First-principles data

KBa3Nb4O12 in P4/mmm, neutral Ba vacancy (site 3 of 3), 40-atom cell by vdW-DF-cx → density of states within about 0.4 eV of the Fermi energy 0.186 states/eV per atom
Cu2MgSiSTe3 in Cm by DFT-PBEsol → bulk modulus 60 GPa
GaSc4Te2Se in P2/m, neutral gallium-on-scandium antisite (next to 2 Ga, 1 Se and 3 Te), 32-atom cell by hybrid DFT (HSE06) → density of states within about 0.4 eV of the Fermi energy 0.296 states/eV per atom
PtFeSc2(110) surface in P4/mmm, 11.2 Å film by DFT (r2SCAN) → average nearest-neighbor distance ⟨dNN⟩ 2.669 angstrom, film thickness measured between the outermost atomic centers 9.610 angstrom, shortest nearest-neighbor distance 2.591 angstrom
SrPd2Bi in Pna21, (100) surface, 11.6 Å film by WC (remark: doubtful: it includes the strain energy of another functional's geometry) → E_surf 0.79 J m-2
Ni4ZnO5 in Immm, (001) surface, 14.6 Å film by DFT-PBEsol (remark: not the ground state; doubtful: the cells may be in different spin or electronic states, so their differences needn't come from the stated change) → E_surf 1.20 J m-2
Ag2O3 (silver sesquioxide) in Fdd2 by DFT (r2SCAN) → mean atomic volume 12.5 Å^3/atom [experiment: volume = 12.36 Å³/atom (diffraction)]
Ga3WHf2 in R-3m by hybrid DFT (HSE06) → density of states within about 0.4 eV of the Fermi energy 0.394 states/eV per atom, Hill shear modulus 95.04 GPa, Young's modulus E in the Hill approximation 237.5 GPa, C11 262.6 GPa, C12 92.87 GPa, C13 106.4 GPa
AuCo2Hf5 in I4/mcm by DFT-PBEsol → density of states within about 0.4 eV of the Fermi energy 1.019 states/eV per atom
PtTe in R-3m, iridium substituting for platinum, 1 in 14 by rVV10 (remark: doubtful) → substitution energy E_sub 0.82 eV
NiFe2Mn in P4mm, aluminum substituting for nickel, 1 in 9 by DFT-PBEsol (remark: doubtful: the cells may be in different spin or electronic states, so their differences needn't come from the stated change) → cell parameter a 2.440 angstrom, unit-cell parameter c 7.118 angstrom, mean distance between the dopant and its 12 nearest neighbours 2.512 angstrom, change in average atomic volume 1.978 %
Ca4ZnO5 in I4 by hybrid DFT (HSE06) → theoretical minimum direct energy gap 4.908 eV
Zn3S2Se in P6_3mc, phosphorus substituting for sulfur (site 1 of 2), 1 in 16 by DFT (r2SCAN) → substitution energy E_sub 2.47 eV
Zr3Hf2C2N3(110) surface in I4/mmm, 6.9 Å film by HSE12s → WF 2.54 eV
GaIn2Mg in I-4m2 by DFT-PBEsol → E_form -0.05 eV atom⁻¹
In4PAs2Sb in P-4m2, selenium substituting for phosphorus, 1 in 4 by PBEsol+D3(BJ) → theoretical HOMO-LUMO energy gap ΔEHL 0.000 eV